Computed values

Ba2SnPbO6 (barium tin lead oxide) [P4/mmm, tetragonal], at a pressure of 12 GPa by r2SCAN => volume 13.9 A^3/atom
Co2PtSi6 (cobalt platinum silicide) [Immm, orthorhombic], biaxially strained by -0.75% in the (100) plane by PET-OMat-S (machine-learned potential) => volume 13.8 A^3/atom
Co2Ni6Si3Ge [P3m1], at 15 GPa by PET-OMat-S (machine-learned potential) => volume 10.4 A^3/atom
MgCdSTe [R3m], +0.5% biaxial strain in the (11-20) plane by CHGNet 0.3.0 (machine-learned potential) => volume 29.3 A^3/atom
PtNi3Si4 [Pm], -1.5% biaxial strain in the (001) plane by revPBE => volume 13.0 A^3/atom
antimony [Pm-3m, cubic] by r2SCAN => volume 29.4 A^3/atom; vs observed: volume = 31.55 Å³/atom (diffraction)
InGa2AlP4 (indium gallium aluminum phosphide) [Cm, monoclinic], biaxially strained by +1% in the (010) plane by PET-MAD-S 1.6 (machine-learned potential) => volume 21.9 A^3/atom
GeSnN2 [R-3m, rhombohedral], at a pressure of 2.5 GPa by MACE-MPA-0 (machine-learned potential) => volume 13.3 A^3/atom
W3Al [Pm-3n] by PBE => volume 15.7 A^3/atom
LiCo3O6 (lithium cobalt oxide) [C2/m, monoclinic], biaxially strained by -2% in the (001) plane by PET-OMat-S (machine-learned potential) => volume 9.8 A^3/atom
Ga3AlAs4 [P3m1] by PBE => volume 23.7 A^3/atom
half-Heusler SnPtTi [F-43m, cubic], biaxially strained by +1.5% in the (001) plane by r2SCAN => volume 20.0 A^3/atom; vs observed: unstrained SnPtTi (F-43m): volume = 19.48 Å³/atom (diffraction)
Si3Ge3N8 [Pm], -2.25% biaxial strain in the (001) plane by PBEsol => volume 11.1 A^3/atom
CaSrHf2O6 [P4/mmm], at 5 GPa by PBEsol => volume 13.2 A^3/atom
Sn3TeSe5 [P3m1, trigonal] by PBE+D3(BJ) => volume 26.3 A^3/atom
HfZr5N6 (hafnium zirconium nitride) [C2/m, monoclinic] by PBEsol => volume 11.7 A^3/atom